First-principles data

Crystal  Space group  Case  observed  Method  Result
Ag2VO3F  P21/c  -  -  r²SCAN  bulk modulus K 77 GPa
2H-barium manganese trioxide  P6_3/mmc  -  -  r2SCAN+U shifted to the HSE06 gap  no(589 nm) 2.15; n (E ∥ c, λ = 589 nm) 2.42
monoclinic IrLa4SeS2  P2/m  -  -  r2SCAN+rVV10  elastic modulus c46 16.7 GPa
hexagonal Rh6LaGe3As  P-6m2  -  -  r²SCAN  ⟨V_Bader⟩(La) 19.7 Å3; ⟨V_Bader⟩(Rh) 16.5 Å3; ⟨V_Bader⟩(Ge) 14.0 Å3; ⟨V_Bader⟩(As) 13.0 Å3
cubic ordered Sr0.5Ca0.5B6  Fm-3m  -  -  r²SCAN  nearest-neighbour B–B distance 1.69 angstrom; closest Ca–B contact distance 3.06 angstrom; closest Sr–B contact distance 3.06 angstrom
tetragonal SnMg2SiAs4  I-4  -  -  r2SCAN+rVV10  electron density-of-states effective mass 0.23 m0; effective density of states at the conduction band edge at 300 K 2.8e+18 cm⁻³; spacing of the two lowest CBs 0.12 eV; effective mass of holes 0.61 m0; hole density-of-states effective mass 1.0 m0; effective valence band density of states (300 K) 2.7e+19 cm⁻³
monoclinic HgTeI  C2/m  -  -  r2SCAN + spin-orbit coupling  valence-band spin splitting 0.00 meV; coefficient α of the SOC-induced valence-band spin splitting 0.00 eV Å; conduction band spin-splitting energy 0.00 meV; spin-splitting strength α in the conduction band 0.00 eV Å
Ca2IrInN  P4/mmm  193Ir Mössbauer spectrum  -  r²SCAN  Ir Mössbauer isomer shift with respect to iridium metal 0.95 mm/s
monoclinic Rh3ScSb2  C2/m  -  -  r²SCAN  formation energy from the elements -0.6 eV atom⁻¹
orthorhombic Bi2Ca3O7  Cmc2_1  -  -  r²SCAN  average Bader charge of Ca 1.59 e; average Bader charge of Bi 2.17 e; average Bader charge of O -1.30 e
rhombohedral NbTi2C  R-3m  -  -  r²SCAN  ⟨V_Bader⟩(Ti) 10.2 Å3; ⟨V_Bader⟩(Nb) 24.5 Å3; ⟨V_Bader⟩(C) 12.6 Å3
NdOsO4  Pna21  -  -  r²SCAN  Os spin moment magnitude (with SOC, without 4f moments) 1.09 μB
monoclinic Pd5Ni5Fe2  C2/m  -  -  r²SCAN  net spin moment 1.0 μ_B/atom
monoclinic Au2Mg3Y2  C2/m  -  -  r²SCAN  real part ε1 of the complex permittivity for 633 nm light -9.6; optical dielectric constant (imaginary part, 633 nm) 15
tetragonal ordered CdTe0.5S0.5  I-42d  -  -  r2SCAN+rVV10 shifted to the HSE06 gap  refractive index in the long-wavelength limit 2.53; high-frequency dielectric constant ε∞ 6.39; index of refraction n for 589 nm light 2.80; Δn (long-wavelength limit) 0.003; birefringence at 589 nm 0.035; direct absorption onset at α = 1 μm⁻¹ 1.76 eV
tetragonal MnTl4Br6  P4/mnc  -  -  r2SCAN+U+rVV10  closest Mn–Br contact distance 2.63 angstrom; closest Tl–Br contact distance 3.23 angstrom
triclinic C11H7Co2N3O7  P-1  -  -  r2SCAN+rVV10  hole effective mass along a direction 3° from [1−11] 25 m0
tetragonal Al5Ni2Mn  I4/mmm  -  -  r²SCAN  bulk modulus K 128 GPa
monoclinic Hf3MgP4  P2/c  -  -  r²SCAN  EFG Vzz (Mg) -0.19 ×10²¹ V/m²; (Vxx − Vyy)/Vzz at the Mg site 0.10; Mg quadrupolar coupling constant CQ (absolute value) 0.908 MHz; highest NQR transition frequency for Mg 0.272 MHz
tetragonal TaZr5Ge4  P4/m  -  -  r²SCAN  elastic modulus c16 -3.3 GPa
monoclinic NpK2RbBr6  P2_1/c  -  -  r2SCAN+U  EFG Vzz (Rb) -1.42 ×10²¹ V/m²; (Vxx − Vyy)/Vzz at the Rb site 0.55; Rb quadrupolar coupling constant CQ (absolute value) 4.58 MHz; highest NQR transition frequency for Rb 2.40 MHz; EFG Vzz (K) 1.09 ×10²¹ V/m²; (Vxx − Vyy)/Vzz at the K site 0.85
alpha-sodium iridate  -  -  bulk modulus = 100.6 GPa (single crystal, Murnaghan refit)  r²SCAN  bulk modulus K 108 GPa
orthorhombic barium dibromide  Pnma  -  -  r2SCAN+rVV10  ⟨V_Bader⟩(Ba) 27.0 Å3; ⟨V_Bader⟩(Br) 36.8 Å3
triclinic C12H30CdI10N6O6  P-1  -  -  r2SCAN+rVV10  C 2p PDOS per atom integrated over occupied states 2.5; normalized first moment of the occupied C 2p projected density of states about the VBM -5.72 eV; O 2p PDOS per atom integrated over occupied states 4.8; normalized first moment of the occupied O 2p projected density of states about the VBM -4.23 eV; I 5p PDOS per atom integrated over occupied states 5.1; normalized first moment of the occupied I 5p projected density of states about the VBM -1.55 eV